{"formula": "GeSi2", "sg": "P3m1, #156", "xc": "revPBE", "remark": "without LO-TO splitting", "maximum zone-center phonon frequency (no LO-TO splitting) [cm^-1]": 468}
{"formula": "BaSrTiPbO6", "sg": "Pmm2, #25", "case": "biaxially strained by +2.4% in the (001) plane, cell otherwise fixed", "xc": "HSEsol", "calculated bandgap [eV]": 2.25}
{"formula": "ordered Ba0.5Sr0.5HfO3", "sg": "Fm-3m, #225", "xc": "DFT-PBEsol", "conduction-band effective mass [m_e]": 0.47}
{"formula": "Al3GaAs4", "sg": "P-43m", "case": "+3% biaxial strain in the (111) plane", "measured": "unstrained Ga0.25Al0.75As (alloy, F-43m): smallest direct gap 2.42 eV (300 K, Schottky barrier photoresponse)", "xc": "DFT-PBE", "calculated lowest direct band-gap energy E_dir [eV]": 0.691}
{"formula": "PtNiSi2", "sg": "Cc, #9", "xc": "DFT-PBEsol", "near-Fermi-level density of states (DOS, window half-width ≈ 0.4 eV) [states/eV per atom]": 0.274}
{"formula": "YScIn2N4", "sg": "Cm, #8", "xc": "SevenNet-0 (machine-learned potential)", "remark": "without LO-TO splitting", "maximum zone-center phonon frequency (no LO-TO splitting) [cm^-1]": 542}
{"formula": "Sn2Ge5Si5", "sg": "P3m1, #156", "case": "uniaxial ε_[11-20] = +3%, ε⊥ = 0", "xc": "DFT-PBE", "elastic strain energy [meV atom⁻¹]": 8.228, "longitudinal stress in uniaxial tension (+) or compression (−) [GPa]": 3.512}
{"formula": "LiAg3", "sg": "Pm-3m, #221", "xc": "PBEsol+D3(BJ)", "cell volume per atom [A^3/atom]": 15.2}
{"formula": "stannous fluoride", "sg": "P41212, #92", "case": "+0.8% [100] uniaxial strain", "xc": "DFT-PBE", "lowest zone-center optical phonon frequency (negative if imaginary) [cm^-1]": 31.43}
{"formula": "zinc silicon nitride", "sg": "R3m, #160", "xc": "PBE+D2", "cell volume per atom [A^3/atom]": 10.6}
{"formula": "silver indium tungstate", "sg": "P2/c, #13", "case": "(001) biaxial strain, ε = -0.8%", "measured": "AgInW2O8 (P2/c): band gap 3.12 eV (nanostructure, UV-vis diffuse reflectance)", "xc": "PBE0@PBE", "calculated bandgap [eV]": 4.59}
{"formula": "IrPS", "sg": "Pmn21, #31", "xc": "DFT-r2SCAN", "remark": "doubtful: it includes the strain energy of another functional's geometry", "formation enthalpy [eV per atom]": -0.83}
{"formula": "Ge2SeTe", "sg": "Cm", "case": "Cm order with 39% unlike pairs", "xc": "GLLB-SC", "hole conductivity effective mass (directional harmonic mean) [m_e]": 0.255}
{"formula": "PdAu3Sn", "sg": "P3m1, #156", "case": "(0001) biaxial strain, ε = -2.25%", "xc": "DFT-r2SCAN", "out-of-plane strain normal to (0001) [%]": 3.205}
{"formula": "In2AlP3", "sg": "P-3m1, #164", "xc": "DFT-PBE", "lattice parameter along the a axis [Å]": 3.810, "lattice parameter c [Å]": 9.333, "theoretical density [g/cm3]": 4.947, "mean NN distance [Å]": 2.654}
{"formula": "ordered InCl0.5I0.5", "sg": "Amm2, #38", "xc": "HSE06@PBE", "calculated lowest direct band-gap energy E_dir [eV]": 1.679}